According to HSE, MoCu2Al (#194) has a calculated band gap of 0.00 eV.
According to r²SCAN, BaAuSi (#51) (in the SrAuSi lattice) has a mean nearest-neighbour (NN) spacing of 2.685 angstrom and an average of the 14 shortest interatomic distances from the Ba site of 3.482 angstrom.
At the r²SCAN level, Li2PtO3 (#12) (under an applied pressure of 15 GPa) shows an εs of 11.7.
According to GGA-PBEsol, ZrPtZnIn (#44) has a volume of 17.5 Å3/atom.
At the GGA-PBEsol level, Li3Ti3Ir3SnSi2 (#44) (+2.25% (100) biaxial strain, out-of-plane dimension fixed) (remark: without LO-TO splitting) shows a highest phonon wavenumber at q = 0 (without LO–TO splitting) of 470 1/cm.
At the WC level, YAu2As2 (P-3m1) shows an average DOS within approximately ±0.2 eV of the Fermi level of 0.310 states/eV per atom.
At the DD-PBE0 level, GeSi5C6 (#25) shows a calculated lowest direct bandgap of 2.236 eV.
According to r²SCAN, antiperovskite Ba3SnO (Pm-3m) has a volume of 32.7 Å3/atom. In experiments on it, the volume is 32.34 Å³/atom (diffraction).